Simulation summary

Compound & Space group & System & Functional & Remark & Cell volume per atom [Å³/atom] & measured \\
\hline
AuAg3In & R3m & -0.75% biaxial strain in the (0001) plane & SevenNet-l3i5 (machine-learned potential) & - & 19.1 & - \\
ZrAl & P4/mmm & - & SevenNet-l3i5 (machine-learned potential) & - & 19.4 & - \\
Ta$_2$Nb$_2$C$_2$TeS & Pmm2 & +3% uniaxial deformation along [010] & RPBE & - & 15.5 & - \\
ordered W$_{0.5}$Mo$_{0.5}$N & P$\bar{3}$m1 & (0001) biaxial strain, ε = +1.6% & DFT-PBE & - & 10.4 & - \\
ordered Ge$_{0.1}$Si$_{0.9}$ & Imm2 & - & PET-OMat-S (machine-learned potential) & - & 20.7 & - \\
AgInSe$_2$ & R$\bar{3}$m & - & DFT-PBEsol & - & 21.7 & AgInSe2 (I-42d): volume 27.00 Å³/atom (diffraction) \\
Zn$_2$GeTe$_3$ & P3m1 & - & rev-vdW-DF2 & - & 31.7 & - \\
Nb$_4$VN$_5$ & I4/mmm & - & DFT-r2SCAN & doubtful & 10.5 & - \\